DFT results

According to optB86b-vdW, the (010) surface of CsO (Immm) (12.7 Å film) has a VBM depth below vacuum of 2.4 eV.
According to LDA, a Cd dopant on an In site (CdIn) in a sheet of ordered In$_{0.5}$Ga$_{0.5}$Se (on 1 of 9 sublattice sites) (remark: doubtful: a missing or small moment may come from starting with too little spin, or none) has a total magnetization of the cell of 0.000 μB and a highest spin magnetic moment among all atomic sites of 0.000 μB.
At the r2SCAN level, the (101) surface of PtS (P42/mmc) (18.1 Å film) shows an average nearest-neighbor distance of 2.295 Å, a slab thickness d between the centres of the outermost atoms of 16.52 Å and a separation of the closest pair of atoms of 2.227 Å.
According to PBEsol, a (110) slab of tetragonal WB (film 6.6 angstroms in thickness) has an E$_{vac}$ − E$_F$ of 4.7 eV.
According to r²SCAN+D4, a two-dimensional crystal of In6TeSSe4 (Cm, monoclinic) (2 monolayers) (remark: doubtful) has a CBM depth below vacuum of 4.2 eV.
According to r2SCAN, a neutral O vacancy (site 3 of 3) in Ru3IrO8 (C2/m) (24-atom cell, from the pure elements) (remark: doubtful: it includes the strain energy of another functional's geometry) has an E$_{form}$ of 4.0 eV.
At the PET-OMAD-S (machine-learned potential) level, Ag on a lattice site (AgPd) in face-centered cubic Pd (on 1 of 27 sublattice sites) shows a ΔE$_{sub}$ of 0.0 eV.
According to optB88-vdW, cubic InN has a bulk elastic modulus of 110 GPa. In experiments on InN (wurtzite, P63mc), the bulk modulus is 140 GPa (X-ray).
According to MACE-MPA-0 (machine-learned potential), Cd$_2$Hg$_2$ZnTe$_5$ (R3m) has a formation energy per atom of -0.4 eV/atom.
According to RPBE, Cl substituting for O (site 1 of 3) in BaCaGa4O8 (Imm2) (6.25% Cl) has a calculated widest band gap in the vicinity of the Fermi level of 3.063 eV and a calculated HOMO-LUMO energy gap ΔE$_{HL}$ of 0.000 eV.
According to LDA (VWN), a sheet of 2H-MoTe2 (P63/mmc) (2 layers) (remark: doubtful) has a directional harmonic mean hole mass ⟨1/m$_h$*⟩⁻¹ of 6.231 m_e.
At the PBEsol level, thenardite (Na$_2$SO$_4$) (Fddd) shows a formation energy per atom of -1.9 eV/atom. In experiments on it, the formation enthalpy is -1385 kJ/mol (298 K).
At the HSE06 level, BiSb$_3$Se$_2$Te$_4$ (Cm) (remark: doubtful: the gap is so narrow that the bands may be crossed or inverted) shows a calculated VBM–CBM gap of 0.0 eV.
At the SevenNet-0+D3(BJ) (machine-learned potential) level, ScInAlN$_3$ (P3m1) (remark: without LO-TO splitting) shows a highest Γ-point phonon frequency of 634 cm^-1.
According to rev-vdW-DF2, a neutral missing W atom (VW) in WMoSTe$_3$ (P3m1) (24-atom supercell) has an average displacement of first-nearest-neighbor atoms away from the defect site of 0.000 Å and a largest displacement of a host atom of 0.365 Å.
At the HSE06@PBE level, a sheet of monoclinic InSe (C2/m) (1 layer) shows a calculated VBM–CBM gap of 2.4 eV. When InSe (rhombohedral gamma, R3m) is measured, the band gap is 1.34 eV (few layers, 12 nm, photoluminescence).